r2SCAN meta-GGA gives aluminum monotelluride (AlTe) (space group Fm-3m) a V/N of 25 Å³/atom.
DFT (PBEsol) gives Fr2AsCl5 (space group I4mm) a calculated energy band gap of 3.1 eV.
r²SCAN+D3(BJ) predicts that Ag2ZnSiSSe3 (space group Cm) (-0.8% biaxial strain in the (100) plane) has a V/N of 23 Å³/atom.
HSE06 hybrid DFT predicts that InAlP2 (space group P-4m2) (at 2 GPa) has a calculated direct gap Eg,dir of 2.099 eV. When Al0.5In0.5P (alloy, F-43m) is measured, the smallest direct gap is 2.69 eV (film, 5 K).
HSE06 hybrid DFT gives In4NP2As (space group P3m1) (remark: without LO-TO splitting) a highest optical phonon frequency at Γ of 523 cm⁻¹.
optB88-vdW gives Y3PdCu2 (space group P4/mmm) a DOS within ~0.2 eV of EF of 0.763 states/eV per atom.
PET-MAD-S 1.6 (machine-learned potential) predicts that Mg2BeN2 (space group I4/mmm) has a V/N of 11 Å³/atom.
mBEEF predicts that PdNi2InSb (space group P3m1) (at 10 GPa) has a V/N of 15 Å³/atom.
PET-MAD-S 1.6 (machine-learned potential) gives BaSrIrGa (space group R3m) a bulk modulus K of 24 GPa.
DFT (PBEsol) gives CsZn2BO3Cl2 (space group R32) a Debye temperature ΘD from the average sound velocity of 244.5 K.
DFT (PBEsol) predicts that FeIr3 (space group P4/mmm) (+1.2% biaxial strain in the (110) plane) has a V/N of 14 Å³/atom.
MACE-MPA-0 (machine-learned potential) predicts that TaW3 (space group P4/mmm) has an E_form of -0.1 eV atom⁻¹.
r2SCAN meta-GGA gives BiGeTe2 (space group R-3m) a V/N of 30 Å³/atom.
LDA (VWN) gives RhSi2 (space group Fm-3m) a DOS within ~0.4 eV of EF of 0.328 states/eV per atom.
PET-OMat-S+D3(BJ) (machine-learned potential) gives GaAlN2 (space group Pmmn) (-2% biaxial strain in the (100) plane) an energy difference ΔE with respect to the unstrained lattice of 13.97 meV per atom and an average of the two in-plane principal stresses (tension taken as positive) of -12.90 GPa.
r2SCAN meta-GGA predicts that HgInNO (space group Pmc21) has a wavenumber of the lowest-lying optical phonon at the Brillouin zone centre (negative if imaginary) of 38.12 cm⁻¹.